NbCr2Ta3C6 [P3]
functional: SevenNet-0 (machine-learned potential)
isotropic shear modulus μ (Hill approximation): 52.22 GPa
Young's modulus (Voigt–Reuss–Hill average): 145.1 GPa
C<sub>11</sub>: 269.1 GPa
C<sub>12</sub>: 196.2 GPa
C<sub>13</sub>: 168.7 GPa
C<sub>33</sub>: 380.6 GPa

PdFe [Pm-3m]
functional: PBEsol
remark: not the ground state
magnetization M: 1.69 μB/atom
experiment: Fe0.5Pd0.5 (alloy, Fm-3m): saturation moment per atom = 1.604 μB

ordered Mg<sub>0.5</sub>Hg<sub>0.5</sub>S [P-4m2]
functional: PBE
hole effective mass (harmonic mean over directions): 0.362 m_e
isotropic shear modulus μ (Hill approximation): 17.38 GPa
Young's modulus (Voigt–Reuss–Hill average): 46.97 GPa
C<sub>11</sub>: 83.84 GPa
C<sub>12</sub>: 31.42 GPa

Tl<sub>2</sub>InGaSe<sub>4</sub> [I-42m], +4.5% uniaxial strain along [001], other dimensions held
functional: PBE
remark: doubtful
mean clamped-ion dielectric constant: 8.733
static refractive index n(0) averaged over directions: 2.955

orthorhombic LaScO3 [Pnma]
functional: PBE
electron band mass: 1.33 m_e

In<sub>2</sub>GaAlSe<sub>6</sub> [P-6m2]
functional: PBE
remark: without LO-TO splitting
highest Γ-point phonon frequency: 331 1/cm

Pt<sub>2</sub>Ge [P6<sub>3</sub>/mmc], at 6 GPa
functional: PBEsol
mean atomic volume: 14.8 Å³/atom

InScAl<sub>2</sub>N<sub>4</sub> [P3m1], +2% biaxial strain in the (10-10) plane
functional: PBE
calculated E<sub>gap</sub>: 1.37 eV

Tl2Y2S3O [Pm]
functional: PBE
mean atomic volume: 25.2 Å³/atom

Ag8Cu7Al [P3m1], +0.75% uniaxial strain along [11-20]
functional: PBE
mean atomic volume: 15.3 Å³/atom

GeSi<sub>2</sub>O<sub>6</sub> [C2], +0.5% biaxial strain in the (100) plane
functional: PBE
strain energy: 0.109 meV/atom
mean in-plane normal stress in the tension-positive convention: 0.468 GPa

CuMnO<sub>2</sub>F<sub>2</sub> [P2<sub>1</sub>/c]
functional: r²SCAN
magnetization M: 0.67 μB/atom

GaAlO3 [R3c], -1% biaxial strain in the (0001) plane
functional: PBE+D3
electron band mass: 0.33 m_e

ZrVS<sub>4</sub> [P-3m1], +0.5% biaxial strain in the (0001) plane
functional: PBE+D3(BJ)
mean atomic volume: 19.2 Å³/atom

GaPb<sub>3</sub> [Fm-3m]
functional: LDA
E<sub>form</sub>: 0.10 eV per atom

Re<sub>2</sub>AgGa [P4/mmm], at 2 GPa
functional: PBEsol
mean atomic volume: 14.6 Å³/atom